Calculated properties

When inverse perovskite Sc3InN ([111] axis strained uniaxially by -1%) is calculated with r2SCAN meta-GGA, the V/N is 17.6 Å³/atom. In experiments on unstrained Sc3InN (Pm-3m), the volume is 17.60 Å³/atom (diffraction).
When orthorhombic CaZn2Ge2 (Fmmm) is calculated with r2SCAN meta-GGA, the V/N is 19.2 Å³/atom. Experiment gives CaZn2Ge2 (I4/mmm) a volume of 19.23 Å³/atom (diffraction).
We ran DFT-LDA on trigonal CuPd (P3m1) and found that its V/N is 12.8 Å³/atom. As measured, CuPd (Pm-3m) has a volume of 13.34 Å³/atom (diffraction).
We ran HSE06 hybrid DFT on YIn2GaN4 (Pmm2) and found that its V/N is 14.9 Å³/atom.
We ran DFT (PBEsol) on MgAgGaTe3 (Cm) and found that its V/N is 31.1 Å³/atom.
We ran HISS+SOC on monoclinic TaWZr2C4 (P2/m) and found that its V/N is 11.5 Å³/atom.
When W2GaC (P63/mmc) (at 6 GPa) is calculated with MACE-MPA-0 (machine-learned potential), the V/N is 12.8 Å³/atom.
We ran rSCAN on rock salt indium nitride (Fm-3m) (-1.6% (110) biaxial strain) and found that its V/N is 12.3 Å³/atom. In the lab, unstrained InN (P63mc) shows a volume of 15.39 Å³/atom (diffraction).
When rhombohedral Sb4Se3 (R-3m) (under an applied pressure of 3 GPa) is calculated with HSE06+D3(BJ), the V/N is 25.1 Å³/atom.
We ran r2SCAN meta-GGA on tetragonal HfZrIn (P4/nmm) (-2.4% (110) biaxial strain) and found that its V/N is 22.4 Å³/atom.
When ScPt2 (I4/mmm) is calculated with r2SCAN meta-GGA, the V/N is 16.9 Å³/atom.
When AgGeSiAs2P (P1) is calculated with HSE06 hybrid DFT, the V/N is 21.9 Å³/atom.
When Rb2HfBr6 (Fm-3m) is calculated with r2SCAN meta-GGA, the V/N is 34.4 Å³/atom.
When cubic gallium nitride (+2.4% (110) biaxial strain) is calculated with DFT (PBEsol), the V/N is 11.8 Å³/atom. When unstrained GaN (P63mc) is measured, the volume is 11.52 Å³/atom (diffraction).
When hexagonal Mg2HgBN3 (P63/mmc) is calculated with GAM, the V/N is 14.9 Å³/atom.
We ran r2SCAN meta-GGA on tetragonal Pd2NiAl3 (P4/mmm) and found that its V/N is 13.4 Å³/atom.
We ran DFT (PBEsol) on Al4C2SSe (I-4) and found that its V/N is 15.8 Å³/atom.
We ran PET-OMAD-S (machine-learned potential) on monoclinic NbWVC3 (Cm) and found that its V/N is 10.2 Å³/atom.
When monoclinic Ga2TeSSe (Cc) is calculated with SevenNet-l3i5 (machine-learned potential), the V/N is 30.3 Å³/atom.
When tetragonal La4N3 (I4/mmm) is calculated with HSE06 hybrid DFT, the V/N is 21.0 Å³/atom.
When cubic Cs2RbIrH6 (Fm-3m) is calculated with DFT (PBEsol), the V/N is 17.2 Å³/atom.
We ran r2SCAN meta-GGA on CoAs (Pnma) and found that its V/N is 13.1 Å³/atom. As measured, it has a volume of 13.52 Å³/atom (diffraction).
When tetragonal Al4P3As (P-4m2) ([100] axis strained uniaxially by +1.6%) is calculated with PET-OMat-S (machine-learned potential), the V/N is 21.7 Å³/atom.
We ran CHGNet 0.3.0 (machine-learned potential) on Si2ZrTiO8 (Imm2) and found that its V/N is 10.0 Å³/atom.